Computed values

hybrid DFT (HSE06) gives AgMnF3 in Pm-3m a largest atomic moment of 4.22 μB, a magnetisation of 0.00 T and a lead of parallel spins over the best other order of -38 meV per magnetic atom.

DFT (r2SCAN) predicts that PbMg(TeO3)2 in R-3 has a formation energy of -1.32 eV/atom.

r2SCAN+U+rVV10 predicts that Rb2MnMoBr6 in P2/c has a density of 4.19 g/cm³ and an energy above competing phases of 61 meV/atom.

DFT (r2SCAN) gives Cu2BeO3 (copper beryllium oxide) in P-4m2 a largest atomic moment of 0.60 μB, a magnetisation of 0.00 T and a lead of parallel spins over the best other order of -30 meV per magnetic atom.

DFT (r2SCAN) predicts that the Zr-Fe-Al compound ZrFe6Al6 in Immm has a calculated band gap of 0.00 eV.

r2SCAN+U gives CaCo3V4O12 (calcium cobalt vanadium oxide) in R-3 a density of 5.11 g/cm³ and an energy above competing phases of 58 meV/atom.

r2SCAN+rVV10 gives K2Te3 in Pnma a density of 4.16 g/cm³ and a cohesive energy of 2.73 eV/atom.

hybrid DFT (HSE06) predicts that KAgAu2Se2 (potassium silver gold selenide) in P3_121 has a calculated least direct gap of 2.47 eV and a density of 6.17 g/cm³.

DFT-PBE predicts that LiMg2BC2 in P4_2/mnm has a volume of 11.8 Å³/atom.

DFT-PBE gives ScAlSi (scandium aluminum silicide) in Cmcm a density of 3.19 g/cm³, an energy above competing phases of 10 meV/atom, a cohesive energy of 4.62 eV/atom and a states at Fermi level of 0.33 per eV per atom.

DFT (r2SCAN) gives Ba3InRu2O9 (barium indium ruthenium oxide) in P6_3/mmc a density of 6.85 g/cm³, an energy above competing phases of -3 meV/atom and a cohesive energy of 5.27 eV/atom.

DFT (r2SCAN) predicts that LuMgSn in I4/mmm has a density of 7.23 g/cm³, an energy above competing phases of -60 meV/atom, a cohesive energy of 3.66 eV/atom and a states at Fermi level of 0.29 per eV per atom.

DFT-PBE predicts that the Rh-Mn-Al compound Rh2MnAl in Fm-3m has a formation energy of -0.66 eV/atom.

r2SCAN+rVV10 gives Pb3TaS2 (lead tantalum sulfide) in P-6m2 a magnetic moment of 0.00 μB/atom.

hybrid DFT (HSE06) gives KLa2Cu2As3 (potassium lanthanum copper arsenide) in R3m a band gap by HSE06 of 0.00 eV.

r2SCAN+rVV10 predicts that B1 TbTe has a volume of 29.0 Å³/atom. In the lab, it shows a volume of 28.40 Å³/atom (diffraction).

r2SCAN+U predicts that Cr2O5 (chromium oxide) in C2/c has a density of 3.49 g/cm³, an energy above competing phases of 61 meV/atom and a states at Fermi level of 0.05 per eV per atom.

DFT-PBE gives Cs2LiGaF6 in P-3m1 a volume of 18.2 Å³/atom. When it is measured, the volume is 17.20 Å³/atom (diffraction).

DFT (r2SCAN) predicts that the Na-Ga-Sn compound NaGaSn2 in C222_1 has a volume of 26.9 Å³/atom.

r2SCAN+rVV10 gives NiCoO3 (nickel cobalt oxide) in R3 a formation energy of -1.26 eV/atom.

DFT (r2SCAN) gives the Co-Pd compound CoPd2 in Immm a volume of 13.9 Å³/atom.

HSEsol predicts that Li2CdSiS4 in Pna2_1 has a volume of 20.3 Å³/atom.

r2SCAN+U gives FeCrO4F in C2/c a largest atomic moment of 3.99 μB, a magnetisation of 0.00 T and a lead of parallel spins over the best other order of -79 meV per magnetic atom.

hybrid DFT (HSE06) predicts that K2BaSnTe4 (potassium barium tin telluride) in I-42m has a calculated least direct gap of 1.63 eV.

r2SCAN+D4 gives As3SeS5I in P1 a volume of 29.2 Å³/atom.

DFT (r2SCAN) predicts that As in C2/m has a formation energy of 0.02 eV/atom. When As (yellow) is measured, the formation enthalpy is 14.6 kJ/mol, or 0.151 eV/atom (relative to gray arsenic).

DFT (r2SCAN) predicts that KCuS in P4/nmm has a density of 3.67 g/cm³, an energy above competing phases of 122 meV/atom and a cohesive energy of 3.31 eV/atom.

DFT-PBE predicts that Ni5CuP (nickel copper phosphide) in P4/mmm has a density of 8.02 g/cm³, an energy above competing phases of 46 meV/atom, a cohesive energy of 4.61 eV/atom and a states at Fermi level of 0.93 per eV per atom.

r2SCAN+rVV10 gives PdTcCl6 (palladium technetium chloride) in P-31c a formation energy of -0.92 eV/atom.

hybrid DFT (HSE06) predicts that Be2CdAs2 (beryllium cadmium arsenide) in P-3m1 has a magnetic moment of 0.00 μB/atom.

TASK gives Li2BaZn2O4 (lithium barium zinc oxide) in C2/m a calculated excess of the least direct gap over the band gap in TASK of 0.00 eV.

DFT (r2SCAN) predicts that Ir3AsS4 in Cc has a formation energy of -0.51 eV/atom.